## WTiAl10 (space group P312, trigonal), uniaxially strained by -3% along [0001]
PBEsol results
length of lattice vector a: 4.945 angstrom
lattice parameter c: 8.689 angstrom
density ρ: 4.527 g/cm^3
average nearest-neighbor distance: 2.714 angstrom
minimum first-shell distance around Al: 2.702 angstrom
largest Al–ligand distance in the first coordination shell: 2.901 angstrom

## LiTaO3 (space group Cmcm, orthorhombic)
PBEsol results
relative total energy (R3c phase taken as zero): 190.6 meV per atom
VRH shear modulus G: 19.03 GPa
E_Hill: 52.55 GPa
lab value: LiTaO3 (R3c): Young's modulus 200 GPa (approximate value); LiTaO3 (trigonal, R3c): shear modulus 92.02 GPa (298 K, Hill average of measured adiabatic single-crystal elastic constants)

## Fe2GeS4 (space group Fd-3m, cubic), (001) plane strained biaxially by +1.6%
PET-OMat-S (machine-learned potential) results
strain energy: 5.016 meV per atom
average in-plane stress (tensile positive): 3.027 GPa

## AlN (space group F-43m, cubic), at 3 GPa
GW (G0W0 from LDA) results
theoretical direct band gap: 6.012 eV
lab value: AlN (F-43m): smallest direct gap 5.93 eV (film, spectroscopic ellipsometry)

## Ge2BiSb3Te8 (space group Cm)
rev-vdW-DF2 results
length of lattice vector a: 27.63 angstrom
unit-cell parameter b: 4.300 angstrom
lattice parameter c: 7.455 angstrom
density ρ: 6.552 g/cm^3
average nearest-neighbor distance: 2.998 angstrom
lattice angle β of the conventional cell: 95.20 degrees

## ordered NbAs0.75P0.25 (space group C2, monoclinic), (010) plane strained biaxially by -1.6%
PET-MAD-S 1.6+D3(BJ) (machine-learned potential) results
strain energy: 8.627 meV per atom
average in-plane stress (tensile positive): -5.163 GPa

## Eu2Sc2CAs2 (space group P-6m2, hexagonal)
SevenNet-l3i5 (machine-learned potential) results
mean atomic volume: 23.8 Å³ per atom

## Li3N (space group P6/mmm)
r²SCAN results
mean atomic volume: 10.9 Å³ per atom
lab value: volume 11.36 Å³/atom (diffraction)